Simulation summary

Q: What does HSE06 give for cubic AlBr6Sc in Fm-3m?
A: The calculated smallest direct gap is 2.550 eV.

Q: What does r²SCAN+rVV10 give for orthorhombic BrPPbSr in Pmm2?
A: The calculated smallest direct gap is 1.380 eV.

In experiments on In0.75Ga0.25P (P63mc), the band gap is 1.6 eV (nanostructure, 10 K, photoluminescence assigned to band-to-band emission).
Q: What does HSE06@PBE give for orthorhombic GaIn3P4 in Amm2 ((001)-plane biaxial strain: +2.25%, cell clamped out of plane)?
A: The calculated smallest direct gap is 0.988 eV.

Q: What does r²SCAN0 give for monoclinic AlBrS in P2_1/m?
A: The calculated smallest direct gap is 5.301 eV.

Measurements on unstrained CdGeAs2 (I-42d) find a band gap of 0.57 eV.
Q: What does SCAN0 give for CdGeAs2 in I-42d (on the lattice of CdGeP2)?
A: The calculated smallest direct gap is 2.061 eV.

Task: estimate the B1WC result for monoclinic Ac4GeI4Si in P2/m.
Answer: calculated smallest direct gap 0.961 eV

Task: estimate the r²SCAN-L result for triclinic Ag2Br2HgI2 in P1.
Answer: calculated smallest direct gap 1.382 eV

Task: estimate the rVV10 result for monoclinic C7H5P in Pc (-0.5% axial strain in the [010] direction).
Answer: calculated smallest direct gap 3.006 eV